Calculated properties

Formula  Space group  Case  Functional  Remark  Result  expt.
CaAl₂HfO₆  R32, #155  P = 10 GPa  r²SCAN  -  lattice constant a 5.131 Å; lattice constant c 12.27 Å; density 6.561 g/cm³; mean distance to the nearest neighbour 1.903 Å; shortest distance from O to its first shell of neighbours 1.825 Å; longest distance from O to its first shell of neighbours 2.024 Å  -
ZnWO₃  R3̄c, #167  +1.5% axial strain in the [112̄0] direction  PBEsol  -  lattice constant a 5.426 Å; lattice constant c 12.27 Å; density 9.385 g/cm³; mean distance to the nearest neighbour 2.006 Å; shortest distance from Zn to its first shell of neighbours 2.009 Å; longest distance from Zn to its first shell of neighbours 2.020 Å  -
WMoS₄  P6̄m2, #187  under biaxial strain of +1.5% in the (0001) plane  PBE+D3(BJ)  -  lattice constant a 3.198 Å; lattice constant c 12.04 Å; density 6.352 g/cm³; mean distance to the nearest neighbour 2.413 Å; shortest distance from Mo to its first shell of neighbours 2.410 Å; longest distance from Mo to its first shell of neighbours 2.410 Å  -
AgCuS (copper silver sulfide)  Cmcm, #63  -  PBE  -  lattice constant a 3.974 Å; lattice constant b 6.838 Å; lattice constant c 8.468 Å; density 5.874 g/cm³; mean distance to the nearest neighbour 2.330 Å; shortest distance from Ag to its first shell of neighbours 2.440 Å  a = 4.06, b = 6.66, c = 7.99 Å (diffraction, on the paper's own axes), density = 6.194 g/cm³ (stromeyerite, X-ray density)
delta-molybdenum mononitride  P6₃mc, #186  under biaxial strain of -2% in the (0001) plane  PBE  -  lattice constant a 5.638 Å; lattice constant c 5.730 Å; density 9.260 g/cm³; mean distance to the nearest neighbour 2.139 Å; shortest distance from Mo to its first shell of neighbours 2.122 Å; longest distance from Mo to its first shell of neighbours 2.216 Å  unstrained MoN (hexagonal, N superlattice, P63mc): a = 5.725, c = 5.608 Å; unstrained MoN (phase not stated): density = 9180 kg/m³
In2NSb  Cm  -1.2% uniaxial strain along [100]  PBEsol  -  lattice constant a 13.04 Å; lattice constant b 3.943 Å; lattice constant c 7.281 Å; density 6.580 g/cm³; mean distance to the nearest neighbour 2.326 Å; shortest distance from N to its first shell of neighbours 2.150 Å  -
AgInSTe  R3m, #160  -  PBEsol  -  lattice constant a 3.961 Å; lattice constant c 19.93 Å; density 7.036 g/cm³; mean distance to the nearest neighbour 2.758 Å  -
LuHf₂TaO₈  I4̄, #82  -  r²SCAN  -  lattice constant a 5.103 Å; lattice constant c 10.45 Å; density 10.27 g/cm³; mean distance to the nearest neighbour 1.996 Å  -
Cd₂Zn₈S₈TeSe  Pm, #6  -  PBEsol  -  lattice constant a 6.775 Å; lattice constant b 3.923 Å; lattice constant c 16.29 Å; density 4.691 g/cm³; mean distance to the nearest neighbour 2.357 Å; β of the conventional cell 97.99 °  -
ScCu2InO4  C2/m  +0.75% uniaxial strain along [001]  r²SCAN  -  lattice constant a 11.64 Å; lattice constant b 3.261 Å; lattice constant c 5.721 Å; density 5.443 g/cm³; mean distance to the nearest neighbour 1.911 Å; shortest distance from In to its first shell of neighbours 2.176 Å  -
Hf2CSi  R-3m  at 2 GPa  PBE  -  lattice constant a 3.284 Å; lattice constant c 19.84 Å; density 10.68 g/cm³; mean distance to the nearest neighbour 2.405 Å; shortest distance from Hf to its first shell of neighbours 2.278 Å; longest distance from Hf to its first shell of neighbours 2.278 Å  -
wolframite-type magnesium wolframate  -  -  r²SCAN  -  lattice constant a 4.680 Å; lattice constant b 5.683 Å; lattice constant c 4.937 Å; density 6.883 g/cm³; mean distance to the nearest neighbour 1.880 Å; β of the conventional cell 90.54 °  a = 4.689, b = 5.675, c = 4.929 Å (on the paper's own axes), density = 6.89 g/cm³
RuCo₂PtSi₈  R3m, #160  under biaxial strain of -1% in the (0001) plane  PBE  -  lattice constant a 3.821 Å; lattice constant c 40.19 Å; density 6.261 g/cm³; mean distance to the nearest neighbour 2.338 Å; shortest distance from Co to its first shell of neighbours 2.245 Å; longest distance from Co to its first shell of neighbours 2.350 Å  -
Ag₄CuNiSn₂  Pm, #6  under biaxial strain of -3.6% in the (010) plane  PBEsol  -  lattice constant a 4.776 Å; lattice constant b 4.739 Å; lattice constant c 5.645 Å; density 10.28 g/cm³; mean distance to the nearest neighbour 2.717 Å; shortest distance from Sn to its first shell of neighbours 2.705 Å  -
GeSi3O8  Pmmm  +2.4% biaxial strain in the (001) plane  PBEsol  -  lattice constant a 2.799 Å; lattice constant b 6.148 Å; lattice constant c 5.992 Å; density 4.587 g/cm³; mean distance to the nearest neighbour 1.819 Å; shortest distance from O to its first shell of neighbours 1.788 Å  -
Cd2I3Cl  R-3m  -  PBE+D3(BJ)  -  lattice constant a 8.291 Å; lattice constant c 20.29 Å; density 5.289 g/cm³; mean distance to the nearest neighbour 2.877 Å; shortest distance from I to its first shell of neighbours 2.967 Å; longest distance from I to its first shell of neighbours 2.975 Å  -
InAlAsSb  Pmm2, #25  -  PBE  -  lattice constant a 4.345 Å; lattice constant b 4.387 Å; lattice constant c 6.184 Å; density 4.768 g/cm³; mean distance to the nearest neighbour 2.613 Å; shortest distance from As to its first shell of neighbours 2.545 Å  -
PAsO₄  Pnma, #62  under biaxial strain of -2.4% in the (001) plane  PBE+D3(BJ)  -  lattice constant a 8.175 Å; lattice constant b 4.941 Å; lattice constant c 7.568 Å; density 3.692 g/cm³; mean distance to the nearest neighbour 1.592 Å; shortest distance from As to its first shell of neighbours 1.833 Å  PAsO4 (Pnma): a = 8.431, b = 5.023, c = 7.204 Å (diffraction, on the paper's own axes)
Ga₃AlPAs₃  Cm, #8  -  PBE  -  lattice constant a 13.33 Å; lattice constant b 4.020 Å; lattice constant c 6.961 Å; density 4.449 g/cm³; mean distance to the nearest neighbour 2.437 Å; β of the conventional cell 100.0 °  -
CuSe₂O₅ (copper(II) diselenite)  C2/c, #15  under biaxial strain of -0.75% in the (010) plane  r2SCAN+D3(BJ)  not the ground state  lattice constant a 12.17 Å; lattice constant b 4.938 Å; lattice constant c 7.736 Å; density 4.661 g/cm³; mean distance to the nearest neighbour 1.733 Å; shortest distance from Se to its first shell of neighbours 1.677 Å  CuSe2O5 (monoclinic, C2/c): a = 12.3 Å (single crystal, 6 K, single-crystal neutron diffraction, on the paper's own axes)
defect chalcopyrite zinc gallium telluride  I4̄, #82  -  PBEsol  -  lattice constant a 5.929 Å; lattice constant c 11.78 Å; density 5.735 g/cm³; mean distance to the nearest neighbour 2.635 Å  a = 5.937 Å (thiogallate), density = 5.67 g/cm³ (defect chalcopyrite, structure type marked uncertain)
MgZn₃O₄  R3m, #160  -  PBE  -  lattice constant a 3.272 Å; lattice constant c 31.95 Å; density 4.785 g/cm³; mean distance to the nearest neighbour 1.998 Å; shortest distance from Mg to its first shell of neighbours 1.986 Å; longest distance from Mg to its first shell of neighbours 1.992 Å  -
Ga6TeS2Se3  P321  -  PBE+D3(BJ)  -  lattice constant a 6.524 Å; lattice constant c 16.03 Å; density 4.762 g/cm³; mean distance to the nearest neighbour 2.442 Å; shortest distance from Ga to its first shell of neighbours 2.372 Å; longest distance from Ga to its first shell of neighbours 2.655 Å  -
CuPt-ordered InGaP₂  R3m, #160  under biaxial strain of -1% in the (0001) plane  PBE  -  lattice constant a 4.013 Å; lattice constant c 20.03 Å; density 4.397 g/cm³; mean distance to the nearest neighbour 2.425 Å; shortest distance from Ga to its first shell of neighbours 2.375 Å; longest distance from Ga to its first shell of neighbours 2.436 Å  -
Heusler FeCo₂Ge  -  P = 7.5 GPa  PBE  -  lattice constant a 5.664 Å; density 9.003 g/cm³; mean distance to the nearest neighbour 2.453 Å; shortest distance from Ge to its first shell of neighbours 2.453 Å; longest distance from Ge to its first shell of neighbours 2.453 Å; change in volume -3.662 %  FeCo2Ge (Fm-3m) at ambient pressure: a = 5.743 Å
Sn₂MgO₃  P4/nmm, #129  -  rev-vdW-DF2  -  lattice constant a 3.916 Å; lattice constant c 13.79 Å; density 4.864 g/cm³; mean distance to the nearest neighbour 2.165 Å  -
FeCo₇  Fmmm, #69  -  PBE  -  lattice constant a 4.993 Å; lattice constant b 7.057 Å; lattice constant c 10.01 Å; density 8.820 g/cm³; mean distance to the nearest neighbour 2.476 Å; shortest distance from Fe to its first shell of neighbours 2.497 Å  -
W₂Ti₂Si₃Ge  Pmm2, #25  under biaxial strain of +1% in the (010) plane  PBEsol  -  lattice constant a 3.072 Å; lattice constant b 7.973 Å; lattice constant c 4.828 Å; density 8.711 g/cm³; mean distance to the nearest neighbour 2.601 Å; shortest distance from Ti to its first shell of neighbours 2.601 Å  -
WGeSi  Cm  -1.2% uniaxial strain along [100]  PBEsol  -  lattice constant a 12.06 Å; lattice constant b 4.618 Å; lattice constant c 4.624 Å; density 11.21 g/cm³; mean distance to the nearest neighbour 2.604 Å; shortest distance from Ge to its first shell of neighbours 2.616 Å  -
CuAlTe2  I-42d  +2.4% uniaxial strain along [110]  PBE  -  lattice constant a 6.165 Å; lattice constant c 11.94 Å; density 5.062 g/cm³; mean distance to the nearest neighbour 2.619 Å; shortest distance from Al to its first shell of neighbours 2.663 Å; longest distance from Al to its first shell of neighbours 2.678 Å  unstrained CuAlTe2 (chalcopyrite, I-42d): a = 5.976, c = 11.8 Å (298 K), density = 5.47 g/cm³ (298 K)
β-trisilicon tetranitride  P6₃/m, #176  P = 7.5 GPa  PBEsol  -  lattice constant a 7.550 Å; lattice constant c 2.886 Å; density 3.270 g/cm³; mean distance to the nearest neighbour 1.720 Å; shortest distance from N to its first shell of neighbours 1.718 Å; longest distance from N to its first shell of neighbours 1.726 Å  Si3N4 (P63/m) at ambient pressure: density = 3.2 g/cm³ (ceramic, hot-pressed, >95% Si3N4); Si3N4 (β, P63/m) at ambient pressure: a = 7.61, c = 2.91 Å
Ba₂Ti₂Se₃Te₃  P6̄m2, #187  P = 2 GPa  PBE  -  lattice constant a 7.274 Å; lattice constant c 6.156 Å; density 5.829 g/cm³; mean distance to the nearest neighbour 2.835 Å; mean distance from the Ti site to its 8 nearest neighbours 2.764 Å  -